Simulation summary

Within HSE06+D3(BJ), alpha-KrF2 (space group I4/mmm) (remark: doubtful: it includes the strain energy of another functional's geometry) is found to have an energy relative to the P42/mnm phase of 0.25 meV/atom. Within TASK, PICl6 (space group P-421m, #113) (at p = 8 GPa) is found to have a calculated band-gap energy of 3.44 eV. Within OFR2, TiAu2 (space group P6/mmm, #191) is found to have a density of electronic states g(E) within roughly 0.2 eV on either side of the Fermi level of 0.689 states/eV per atom and a mean Fermi speed of 4.390 10⁵ m/s. Mn12Si5 (space group R32, #155) was studied in PET-OMat-S (machine-learned potential), where its Voigt–Reuss–Hill shear modulus equals 70.66 GPa, its E_VRH equals 184.9 GPa, its second-order elastic constant C11 equals 291.2 GPa, its second-order elastic constant C12 equals 133.9 GPa, its second-order elastic constant C13 equals 115.1 GPa and its second-order elastic constant C33 equals 185.8 GPa. Within HSE06, Cs2PbTe2 (space group Ibam) (+1.2% biaxial strain in the (001) plane) is found to have a cell volume per atom of 52.8 Å3/atom. Within PBEsol0, Rb2KNaCu2Sb2 (space group Pm, #6) (constrained to the Rb2KNaCu2As2 lattice) is found to have a calculated minimum vertical band gap of 2.567 eV. Na2Ba2UO2S4 (space group P-1, #2) (+3% (001) biaxial strain) was studied in GGA-PBEsol (remark: without LO-TO splitting), where its top zone-centre optical mode equals 658 cm-1. Cr4Al11 (space group P-1, #2) (at p = 12 GPa) was studied in GGA-PBEsol (remark: doubtful: the cells may differ in a second way, such as a distortion that only some of them made, so their differences needn't come from the stated change), where its cell volume per atom equals 13.1 Å3/atom. Within optB88-vdW, IrRhSi2 (space group P21/m, #11) (+0.5% (010) biaxial strain) (remark: doubtful: the average over energy may be far from the value at the Fermi level itself, and can even change the other way) is found to have a density of electronic states g(E) within roughly 0.2 eV on either side of the Fermi level of 0.331 states/eV per atom. Ca3GeO5 (space group P-43m, #215) ((001) in-plane biaxial strain of -1.5%, no out-of-plane cell relaxation) was studied in HSE06 (remark: doubtful), where its direction-averaged hole mass mh (harmonic mean) equals 1.954 m₀. Nb3Fe8Zn (space group P3m1, #156) was studied in HSE06 (remark: not the ground state), where its density of electronic states g(E) within roughly 0.4 eV on either side of the Fermi level equals 0.504 states/eV per atom, its spin polarization near the Fermi level equals 5.06 % and its max. atomic spin moment ms equals 3.059 Bohr magnetons. Within MACE-MPA-0 (machine-learned potential), NiSi2P3 (space group Cm, #8) (Cm ordered phase) is found to have a Voigt–Reuss–Hill shear modulus of 33.73 GPa, an E_VRH of 90.81 GPa, a maximum zone-centre vibrational frequency of the computational cell of 421.9 cm-1, an E − E(Imm2 ordering) of 31.22 meV/atom, a ν (Hill average) of 0.346 and a polycrystalline longitudinal elastic wave velocity vl of 6.553 km/s. Within GGA-PBEsol, Sr2CaMgCu4Sb4 (space group C2/m) is found to have a density of electronic states g(E) within roughly 0.4 eV on either side of the Fermi level of 0.115 states/eV per atom. Bi2S3 (space group P31c, #159) (-1.6% (0001) biaxial strain) was studied in HSE06, where its cell volume per atom equals 26.0 Å3/atom. Experiment gives unstrained Bi2S3 (Pnma) a volume of 25.36 Å³/atom (diffraction). Ca5Bi2OSe (space group P4/mmm, #123) was studied in SG4, where its direction-averaged hole mass mh (harmonic mean) equals 0.160 m₀, its Voigt–Reuss–Hill shear modulus equals 31.31 GPa, its E_VRH equals 77.25 GPa, its second-order elastic constant C11 equals 96.51 GPa and its second-order elastic constant C12 equals 24.47 GPa. Ba2TiGeO6 (space group P4/mmm, #123) (constrained to the Ba2ZrGeO6 lattice) was studied in evGW0@PBEsol, where its calculated band-gap energy equals 3.36 eV. LaZn2GaAl (space group Imm2, #44) (+0.5% (001) biaxial strain) was studied in MACE-MPA-0 (machine-learned potential), where its cell volume per atom equals 20.2 Å3/atom. Within WC, InTlF6 (space group R-3) is found to have a calculated minimum vertical band gap of 2.729 eV. Within r²SCAN, FeIr3 (space group Pm-3m, #221) (+0.75% (111) biaxial strain) is found to have a density of electronic states g(E) within roughly 0.4 eV on either side of the Fermi level of 0.914 states/eV per atom and a max. atomic spin moment ms of 3.126 Bohr magnetons. Within LAK, Ni3AuSn2 (space group P63/mmc) (+1.5% biaxial strain in the (0001) plane) is found to have a density of electronic states g(E) within roughly 0.4 eV on either side of the Fermi level of 0.533 states/eV per atom. Within LDA, orpiment (As2S3) (space group P21/c, #14) is found to have a calculated minimum vertical band gap of 1.978 eV. Measurements on As2S3 (phase not stated) find a smallest direct gap of 2.9 eV (single crystal, optical absorption and reflectivity). Within r2SCAN0, Sn3Si5 (space group Pmm2, #25) is found to have a calculated minimum vertical band gap of 1.123 eV. Within MACE-MPA-0 (machine-learned potential), Cu3AuS2 (space group R32, #155) is found to have a ΔHf of -0.11 eV per atom. HfZr4Zn (space group P4/mmm) was studied in rMGGAC, where its density of electronic states g(E) within roughly 0.2 eV on either side of the Fermi level equals 1.128 states/eV per atom.